compound & space group & system & method & magnetic moment per atom [Bohr magnetons per atom] & lab value \\
\hline
FePtNi$_2$(1 1 0) surface & Imma, orthorhombic & 4.2 Å thick layer & PBEsol & 1.16 & - \\
Cu2MnSn & Cmcm & - & r2SCAN & 0.94 & Cu2MnSn (Fm-3m): saturation moment per atom 1.02 μB (printed as average moment per Mn atom) \\
ZnAlCrS$_4$ & Imma, orthorhombic & - & PBEsol & 0.43 & - \\
tetragonal diiron boride(1 0 1) surface & I4/mcm, tetragonal & 8.0 Å thick layer & PBEsol & 1.27 & - \\
manganese aluminum germanide & - & thin (100)-oriented layer, ~8 Å thick & PBEsol & 0.78 & - \\
ordered Mo₀.₅W₀.₅IrO₄ & P1̄ & - & PBEsol & 0.10 & - \\
MnCo$_3$ & R$\bar{3}$m, rhombohedral & - & PBE & 1.97 & Co0.75Mn0.25 (alloy, Fm-3m): saturation moment per atom 0.5 μB (magnetisation) \\
VSnS$_2$Se$_2$ & C2/m, monoclinic & atomically thin sheet, 1 ML & PBE+D3(BJ) & 0.16 & - \\